r2SCAN predicts that MgTaO(PO4)F2 (Cmce, no. 64) has a computed band gap of 4.21 eV. r2SCAN+rVV10 gives LiBF4 (I41/a) a mean atomic volume of 10.1 A^3/atom. In the lab, LiBF4 (P3121) shows a volume of 12.67 Å³/atom (200 K, diffraction). PBEsol, with HSE06's band energies predicts that CsLuO2 (P6_3/mmc, no. 194) (carriers: electrons) has a share of electron resistivity from LA and TA phonon scattering (nearest 5%) of 5 % and a HSE06 electron DOS effective mass of 1.14 m_e. HSE06+D3 predicts that HfSeS2 (P-1, no. 2) has a magnetic moment of 0.00 Bohr magnetons per atom. r2SCAN+rVV10 gives K2PdSe2 (Immm, no. 71) a min ω_opt(Γ) of 66 cm⁻¹ and a frequency of the highest optical mode at the Γ point (LO–TO splitting included) of 248 cm⁻¹. r2SCAN predicts that Tl2Ti2O5 (C2/m, no. 12) has a conduction-band density of states effective mass of 0.89 m_e, a smallest principal value of the conduction-band effective mass tensor of 0.46 m_e, a largest principal value of the conduction-band effective mass tensor of 0.76 m_e, an energy separation to the next conduction band at the CBM of 0.98 eV, a hole density-of-states effective mass of 5.37 m_e and a smallest principal effective mass of holes of 1.01 m_e. r2SCAN+rVV10 predicts that Ba4As2O (I4mm, no. 107) has a crystallographic density D_x of 5.22 g/cm3, an energy relative to competing phases of -30 meV/atom and an E_coh of 4.36 eV atom⁻¹. r2SCAN gives PbInSe2 (R-3m, no. 166) a formation enthalpy of -0.57 eV atom⁻¹. r2SCAN+rVV10 predicts that ReAlSi (P4/nmm, no. 129) has a mean atomic volume of 13.4 A^3/atom. r2SCAN+rVV10 gives Ba3NbSb3O (Pnma, no. 62) a formation enthalpy of -1.47 eV atom⁻¹. r2SCAN predicts that CsNaCo4As4 (P4/mmm, no. 123) has a magnetic moment of 0.00 Bohr magnetons per atom. DD-r2SCANH with spin-orbit coupling gives LuYB2O6 (P-1, no. 2) an offset of the lowest direct gap above the band gap computed with DD-r²SCANH of 0.04 eV. r2SCAN predicts that Ra2CaSi (P4/nmm, no. 129) has a magnetic moment of 0.00 Bohr magnetons per atom. r2SCAN predicts that ScZrAl (P63/mmc) has a formation enthalpy of -0.35 eV atom⁻¹. DD-r2SCANH with spin-orbit coupling gives BaPb(CO3)2 (Pm, no. 6) a computed band gap of 6.72 eV. r2SCAN+rVV10 predicts that Nb2SbO7F (Cmmm, no. 65) has a mean atomic volume of 11.9 A^3/atom.